Q: What does r2SCAN+rVV10 give for orthorhombic VLiCs2O4 (Cmc21, No. 36)?
A: The average volume per atom is 18.4 Å³ per atom.
Experiment gives it a volume of 19.02 Å³/atom (diffraction).

Task: estimate the r2SCAN+D4 result for LiI3 (P-62c).
Answer: average volume per atom 38.0 Å³ per atom